Computed values

PBE run on CdZn3S2Te2 (space group Cmm2) finished: calculated energy band gap = 0.73 eV
PBE0@PBE run on CaZnO2 (space group P-4m2) finished: calculated energy band gap = 3.63 eV
r²SCAN run on WC2 (space group P6222) finished: DOS at the Fermi level = 0.311 states/eV per atom
PBEsol run on Ni2AuSn (space group Cmcm), +1.2% biaxial strain in the (001) plane finished: N(E) within ~0.2 eV of EF = 0.543 states/eV per atom, strain-induced change in total energy = 2.668 meV/atom, average in-plane stress (tensile positive) = 2.543 GPa
HSEsol run on ordered In0.5Sc0.5N (space group P3m1) finished: calculated energy band gap = 2.45 eV
PBEsol run on Mn2PdZn (space group P4/mmm) (remark: not the ground state) finished: N(E) within ~0.2 eV of EF = 0.626 states/eV per atom, Fermi velocity averaged over the Fermi surface = 4.320 10⁵ m/s, spin polarization near the Fermi level = -40.33 %, maximum spin magnetic moment on a single atom = 3.658 μ_B
PBE run on HfS2, freestanding sheet, both in-plane lattice constants changed by +1.5% (remark: without LO-TO splitting) finished: top zone-centre optical mode = 308 cm^-1
PBE run on Ge (space group P63/mmc) (remark: without LO-TO splitting) finished: top zone-centre optical mode = 105 cm^-1 [lab value: highest zone-centre phonon = 299 cm⁻¹ (4-layer polytype, powder, Raman)]
PBEsol run on In7P6As (space group R3m) finished: volume = 25.7 Å^3/atom
HSE06 run on Ga3Al3As5Sb (space group P3m1), +3% biaxial strain in the (10-10) plane (remark: doubtful: the step to a band edge, which was taken from another method's bands, may not hold here) finished: calculated energy band gap = 0.00 eV
LDA run on Co3Ni2Si10 (space group C2/m), +2.25% shear strain between [100] and [010] finished: N(E) within ~0.4 eV of EF = 0.205 states/eV per atom, strain-induced change in total energy = 1.094 meV/atom, shear stress τ = 1.248 GPa
PBEsol run on Ti4AlGeC2 (space group P-6m2), under biaxial strain of -1.2% in the (0001) plane finished: N(E) within ~0.2 eV of EF = 0.407 states/eV per atom